DFT results

HSE06 gives C54 TiSi2 (Fddd) (-2.4% biaxial strain in the (001) plane) a volume of 13.3 Å³ per atom. Experiment gives unstrained TiSi2 (Fddd) a volume of 14.14 Å³/atom (diffraction). rev-vdW-DF2 predicts that SiP (P-3m1) (+0.5% biaxial strain in the (0001) plane) has an energy relative to the unstrained cell of 0.583 meV/atom and a mean in-plane stress, positive in tension of 0.916 GPa. PET-OMat-S (machine-learned potential) predicts that W2Nb (C2/m) has a formation energy of -0.04 eV per atom. PBEsol gives GaRb2CsF6 (P-1) a shear modulus (Hill average) of 7.48 GPa, a Young's modulus (Hill average) of 20.81 GPa, a highest zone-centre vibration of the computed cell of 498.8 cm⁻¹, an energy of mixing from Rb3GaF6 and Cs3GaF6 in the P-1 structure of 16.71 meV/atom, a Poisson's ratio (Hill average) of 0.391 and a longitudinal speed of sound in a polycrystal of 3.155 km/s. r²SCAN predicts that Al2GaInN4 (C2/m) (under 7.5 GPa pressure) has a theoretical smallest direct gap of 3.019 eV. LAK gives HgAsAlSeTe3 (P1) (remark: doubtful: it includes the strain energy of another functional's geometry) a formation energy of -0.16 eV per atom. r²SCAN predicts that GeSi3 (Pmmn) ((001) biaxial strain, ε = +3%) has a longest distance from Ge to its first shell of neighbours of 2.438 Å and a strain normal to the (001) plane of -2.197 %. SevenNet-l3i5 (machine-learned potential) predicts that CrTi2H2 (I4/mmm) has a volume of 10.4 Å³ per atom. PBEsol+SOC gives titanium(II) telluride (Pnma) a density of states within about 0.2 eV of the Fermi level of 0.739 states/eV per atom. PBEsol gives Bi3Ir4SbP4 (P1) a shear modulus (Hill average) of 88.17 GPa, a Young's modulus (Hill average) of 221.2 GPa, a highest zone-centre vibration of the computed cell of 465.7 cm⁻¹, an energy of mixing from IrSbP and IrBiP in the P21/c structure of 6.352 meV/atom, a Poisson's ratio (Hill average) of 0.254 and a longitudinal speed of sound in a polycrystal of 4.766 km/s. r2SCAN+D3(BJ) gives NbOIBr (P1) (remark: doubtful) a hole mass (harmonic mean over directions) of 3.607 m_e. rSCAN predicts that MgRa2F6 (I4/mmm) (remark: doubtful) has a hole mass (harmonic mean over directions) of 3.409 m_e. PBEsol predicts that Ga4AuRu2 (I4/mmm) has a lowest optical phonon at the zone centre (negative if imaginary) of 28.24 cm⁻¹. vdW-DF-C09 gives CuPtSr (P-6m2) a formation energy of -0.47 eV per atom. HSE06+D3(BJ) predicts that TaB2F8 (C2/m) (remark: without LO-TO splitting) has a highest zone-center phonon frequency of 1292 cm⁻¹. MACE-MPA-0 (machine-learned potential) predicts that GaCsSe2 (C2/c) (remark: without LO-TO splitting) has a highest zone-center phonon frequency of 265 cm⁻¹.